Computed values

DFT-r2SCAN predicts that a chemically disordered alloy of Ca0.369Ba0.631O (#225) has a V/N of 18.6 Å^3/atom. DFT-r2SCAN predicts that a random solid solution of GaN0.923P0.077 (F-43m, no. 216) has a V/N of 11.9 Å^3/atom. DFT-r2SCAN gives beta′-NbRu a V/N of 15.8 Å^3/atom. When it is measured, the volume is 15.21 Å³/atom (diffraction). r²SCAN+rVV10 gives MnSe2 (R-3m, no. 166) a V/N of 21.5 Å^3/atom. Experimentally, MnSe2 (Pa-3) has a volume of 22.02 Å³/atom (diffraction). r²SCAN+U predicts that SrV3O7 (Pnma, no. 62) has a V/N of 13.7 Å^3/atom. In experiments on SrV3O7 (Pmmn), the volume is 13.36 Å³/atom (125 K, diffraction). DFT-r2SCAN gives Ca2IrO4 (Cmmm, no. 65) a V/N of 14.3 Å^3/atom. In the lab, Ca2IrO4 (P-62m) shows a volume of 11.70 Å³/atom (diffraction). r²SCAN+rVV10 predicts that a random solid solution of Ge0.733Ru0.267Te (R3m, no. 160) (remark: The cell didn't keep the structure that is given, since its atoms moved up to 1.8 Å from their sites and it was strained by 5%, so its values are those of a distorted form) has a V/N of 25.1 Å^3/atom. r²SCAN+U predicts that rhombohedral FeF3 has a V/N of 12.8 Å^3/atom. Measurements on it find a volume of 12.98 Å³/atom (diffraction). r²SCAN+rVV10 predicts that YBr2F (P63/mmc) has a V/N of 23.7 Å^3/atom. DFT-r2SCAN gives a random solid solution of La(Cu0.25Rh0.75)2Si2 (I4/mmm, no. 139) a V/N of 17.5 Å^3/atom. DFT-r2SCAN predicts that LaAlSi2 (P-3m1) has a V/N of 21.7 Å^3/atom. In experiments on LaAlSi2 (P-3m1), the volume is 21.80 Å³/atom (diffraction). r²SCAN+rVV10 predicts that a random solid solution of Ba2.238Ca0.762SnO (Pm-3m, no. 221) (remark: HSE06's gap comes out narrower than the semilocal one, so one of them is wrong) has a V/N of 29.7 Å^3/atom. r²SCAN+rVV10 gives V2S9 (C2/c, no. 15) a V/N of 21.0 Å^3/atom. DFT-r2SCAN gives a random solid solution of Y0.75Mg0.25B2 (P6/mmm, no. 191) a V/N of 11.6 Å^3/atom. r²SCAN+U gives a random alloy of BaMo0.2Zr0.8(PO4)2 (C2/m) a V/N of 14.9 Å^3/atom. DFT-r2SCAN gives a random solid solution of Al3BC3 (R-3m, no. 166) (remark: The cell didn't keep the structure that is given, since its atoms lie 0.30 Å (rms) from their sites, so its values are those of a distorted form) a V/N of 10.4 Å^3/atom.